At the HSE06 level, the (100) surface of NaCuF3 (Pnma) (5.6 Å film) shows a calculated bandgap energy of 4.3 eV. According to r2SCAN, the (001) surface of Cs2MnSnTe4 (Fddd) (19.0 Å film) has a calculated bandgap energy of 1.0 eV. At the HISS level, SrAu2SiSe4(010) (I222) (11.6 Å thick film) shows a calculated bandgap energy of 2.5 eV. According to HSE06, PrCu2Sn2 (P4/nmm) has a calculated bandgap energy of 0.0 eV. According to HSE06, Rb4RhO4 (C2/m) has a calculated bandgap energy of 2.5 eV. According to PBEsol, the (100) surface of CaRuCoSi2 (I-4m2) (6.0 Å film) has a calculated bandgap energy of 0.0 eV. According to PBEsol, the (010) surface of Cu2SbTe3 (Cc) (7.3 Å film) has a calculated bandgap energy of 0.0 eV. At the DD-PBE0 level, ordered Al0.5Ga0.5SF (Pm) shows a calculated bandgap energy of 6.1 eV. At the HSE06 level, a (001) surface slab of Ba3Pd3Cu (thickness ≈ 15 Å, indices referred to the ordered cell, Rh substituted for the outermost Pd) shows a calculated bandgap energy of 0.0 eV. According to HISS, SrCo2O3 (Cmmm) (remark: doubtful) has a calculated bandgap energy of 3.1 eV. According to HSE06, a (11-20) surface slab of AuSnAs (thickness ≈ 8 Å, indices referred to the ordered cell, Ag substituted for the outermost Au) has a calculated bandgap energy of 0.0 eV. At the r2SCAN level, the (100) surface of GaAl3BAs5 (Imm2) (7.7 Å film) shows a calculated bandgap energy of 0.8 eV. According to HSE06, Y2ScIn3Se6(010) (C2/m) (6.0 Å thick film) has a calculated bandgap energy of 0.9 eV. At the HISS+SOC level, CaPtH4(100) (Immm) (3.9 Å thick film) shows a calculated bandgap energy of 4.0 eV. At the HISS level, MgCd2STe2(010) (Imm2) (6.6 Å thick film) shows a calculated bandgap energy of 2.8 eV. At the r2SCAN level, Mo3InS3(0001) (P63/m) (4.4 Å thick film) shows a calculated bandgap energy of 0.0 eV. According to PBEsol+SOC, UCu2As2 (P-3m1) has a calculated bandgap energy of 0.0 eV. According to LDA, a (311) slab of Pd2Si (palladium silicide) (Fm-3m) (11.9 Å thick film) has a calculated bandgap energy of 0.0 eV. In the lab, bulk Pd2Si (P-62m) shows a band gap of 0 eV (a metal, no gap). At the LDA level, the (001) surface of IrAg2Zn8 (Immm) (17.0 Å film) shows a calculated bandgap energy of 0.0 eV. At the PBEsol level, ordered Sn1.5Si0.5GeN4 (Cm) shows a calculated bandgap energy of 0.7 eV. At the PBEsol level, SrMg2Rh(11-20) (R3m) (9.2 Å thick film) shows a calculated bandgap energy of 0.0 eV. According to HSE06+D3, Hf2TiPtS8 (P2/m) has a calculated bandgap energy of 1.4 eV. According to HSEsol, chalcopyrite In0.5Ga0.5As has a calculated bandgap energy of 0.7 eV. When In0.5Ga0.5As (alloy, F-43m) is measured, the band gap is 0.81 eV. At the HSE06 level, perovskite SrIrO3 (Pnma) shows a calculated bandgap energy of 0.0 eV. In the lab, it shows a band gap of 0 eV (a metal, no gap). According to r2SCAN, Ag2In(010) (Pnma) (4.2 Å thick film) has a calculated bandgap energy of 0.0 eV. According to PBEsol, TaTi4C5(001) (I4/m) (8.7 Å thick film) has a calculated bandgap energy of 0.0 eV. At the HISS level, Sr2SnS3(001) (C2/c) (11.9 Å thick film) shows a calculated bandgap energy of 2.7 eV. According to optB88-vdW, the (110) surface of SrMgGe3 (Cmcm) (8.5 Å film) has a calculated bandgap energy of 0.0 eV. According to r2SCAN, Ta3Al(010) (Cmcm) (9.5 Å thick film) has a calculated bandgap energy of 0.0 eV. As measured, bulk Ta3Al (phase not stated) has a band gap of 0 eV (metallic, no gap). At the HSE12 level, Y3Au2Zn3(010) (Cmcm) (10.3 Å thick film) shows a calculated bandgap energy of 0.0 eV. At the r2SCAN level, RbLi2BiCl6(11-20) (R-3) (9.9 Å thick film) shows a calculated bandgap energy of 3.7 eV. At the PBEsol+DMFT level, the (110) surface of RuCuAl3 (I4mm) (4.4 Å film) shows a calculated bandgap energy of 0.0 eV.